{"compound": "orthorhombic BaMg2O3", "space_group": "Immm, #71", "system": "Na in an interstitial position (Na_{i})", "method": "a hydrogen-like model (on r2SCAN's band mass)", "remark": "a hydrogen-like estimate", "position of the defect's donor level below E_CBM [eV]": 0.03, "depth of the defect's deepest level from the nearer band edge [eV]": 0.03}
{"compound": "orthorhombic V2O3 (vanadium(III) oxide)", "space_group": "Ibca, #73", "method": "r2SCAN+U", "mean atomic volume [Å³ per atom]": 10.4, "experiment": "V2O3 (R-3c): volume = 9.86 Å³/atom (diffraction)"}
{"compound": "monoclinic KLaGeS4", "space_group": "P21, #4", "method": "HSE", "calculated lowest direct bandgap [eV]": 3.54, "calculated band-gap energy (incl. SOC) [eV]": 3.44, "experiment": "band gap = 3.4 eV (monoclinic)"}
{"compound": "ZnIn2Te4", "space_group": "I-4", "method": "r2SCAN+rVV10", "enthalpy of formation [eV atom⁻¹]": -0.47}
{"compound": "monoclinic K2Te2O5 (potassium ditellurite)", "space_group": "P21/c, #14", "method": "HSE", "calculated lowest direct bandgap [eV]": 4.76}
{"compound": "tetragonal Ga16Ge8TeS7", "space_group": "I-4, #82", "system": "(114) surface plane", "method": "r²SCAN", "surface formation energy [J m⁻²]": 0.69}
{"compound": "monoclinic InSb3Se6", "space_group": "P21/m, #11", "method": "r2SCAN+rVV10", "mean atomic volume [Å³ per atom]": 27.6}
{"compound": "orthorhombic V5Ru", "space_group": "Cmmm, #65", "method": "r²SCAN", "remark": "the magnetic order is undecided", "net magnetic moment μ [μ_B/atom]": 0.05}
{"compound": "Eu2H3I", "space_group": "P-3m1", "method": "r2SCAN+rVV10", "calculated band gap Eg [eV]": 0.26}
{"compound": "orthorhombic BaAg3Al2", "space_group": "Cmcm, #63", "method": "r²SCAN", "enthalpy of formation [eV atom⁻¹]": -0.29}
{"compound": "trigonal Ca3Pt2Zn2P4", "space_group": "P-3m1, #164", "method": "r²SCAN", "incompressibility [GPa]": 90}
{"compound": "monoclinic InSbSe", "space_group": "Pm, #6", "method": "HSE06 with spin-orbit coupling", "Eg,dir − Eg (HSE06+SOC) [eV]": 0.31, "spin–orbit lowering of the HSE06 gap Eg [eV]": 0.07}
{"compound": "tetragonal YZrGa", "space_group": "I4/mmm, #139", "system": "(001) surface plane", "method": "learned potential, on a structure that it relaxed and DFT didn't", "CO adsorption energy from a machine learning potential (structure relaxed with that potential, not DFT) [eV]": -1.10}
{"compound": "trirutile-type Al2TeO6", "system": "(110) surface plane", "method": "r²SCAN", "surface formation energy [J m⁻²]": 1.58}
{"compound": "pyrochlore Dy2Zr2O7", "method": "r²SCAN", "enthalpy of formation [eV atom⁻¹]": -3.80}
{"compound": "Mg2SnGeP4", "space_group": "I-4", "method": "G₀W₀@r2SCAN", "onset energy of fast electron-initiated impact ionization (G0W0) [eV]": 5, "G0W0 electron lifetime at 15 eV above the CBM [fs]": 0.45, "calculated G0W0 quasiparticle gap used in the ionisation rate calculation [eV]": 2.46}